First-principles data

Task: estimate the DFT (LDA) result for a nanosheet of alpha-tin monoxide in #129 (layer count 3).
Answer: theoretical band gap 0.7 eV
Experiment gives SnO (P4/nmm) an optical gap of 4.2 eV (nanostructure, 1 layer, electron energy-loss onset).

Task: estimate the PET-MAD-S 1.6 (machine-learned potential) result for K6Au2Si5Ge3 in Pm.
Answer: shear modulus (Hill average) 10.82 GPa, Young's modulus (Hill average) 28.11 GPa, highest zone-centre vibration of the computed cell 424.9 cm⁻¹, energy of mixing from K3AuGe4 and K3AuSi4 in the Pmmn structure 8.568 meV/atom, Poisson's ratio (Hill average) 0.299 and longitudinal speed of sound in a polycrystal 3.298 km/s

Task: estimate the DFT-PBE result for the (100) surface of TaReSi4 in C2/m (15.8 Å film).
Answer: density of states within about 0.2 eV of the Fermi level 0.365 states/eV per atom

Q: What does rSCAN give for C2 Ge4 Pb1 Si5 in #8?
A: The theoretical band gap is 0.0 eV.

Q: What does MACE-MPA-0 (machine-learned potential) give for Al2 As5 Ga2 In4 Sb3 in #38?
A: The formation energy is -0.2 eV/atom.

Q: What does PET-OMat-S (machine-learned potential) give for Mn substituting for Co in Co1 Cu1 La1 Si2 in #119 (site fraction 1/5)?
A: The substitution energy is 0.3 eV.

Q: What does DFT-r2SCAN give for a neutral Li interstitial in InAl5As6 in P1 (24-atom cell)?
A: The largest shift of a host atom is 0.099 Å.

Task: estimate the DFT-PBEsol result for In3AlN4 in Cm.
Answer: volume 14 Å³/atom

Task: estimate the DFT-PBEsol result for the rutile-type iridium oxide(100) surface (9.0 Å thin film).
Answer: density of states within about 0.2 eV of the Fermi level 0.719 states/eV per atom

Task: estimate the DFT-PBEsol result for the Fe2 Hf1 Mo1 Sb2(112̄0) surface in #160 (4.2 Å thin film) (remark: doubtful).
Answer: surface energy 2.0 J/m2

Q: What does PBE0@PBE give for the Cl1 Mg2 P1(112̄0) surface in #187 (6.7 Å thin film)?
A: The electron affinity is 2.7 eV.

Q: What does DFT-PBE give for Cs1 Ta1 Te3 in #194?
A: The density of states within about 0.4 eV of the Fermi level is 0.419 states/eV per atom.

Q: What does DFT-HSE06 give for titanium dioxide (TiO₂) in #154?
A: The theoretical band gap is 5.1 eV.
Measurements on TiO2 (anatase, I41/amd) find a band gap of 3.2 eV (bulk).

Task: estimate the DFT-PBEsol result for the C1 N1 Ti2(101̄0) surface in #166 (5.2 Å thin film).
Answer: work function 4.0 eV

Task: estimate the DFT-PBE result for Ca substituting for La in La1 Lu1 O2 S1 in #156 (ε_biaxial = +1.5%, strain plane (0001) in the ordered-cell basis, doping level 1/7).
Answer: lattice constant a 4.024 Å, lattice constant c 7.871 Å, mean distance from the doped site to its 3 nearest neighbours 2.438 Å and change in volume per atom -0.388 %

Q: What does DFT-PBEsol give for C substituting for N in N1 Zr2 in #136 (site fraction 1/8)?
A: The lattice constant a is 5.380 Å, the lattice constant c is 3.288 Å, the mean distance from the doped site to its 6 nearest neighbours is 2.278 Å and the change in volume per atom is 0.734 %.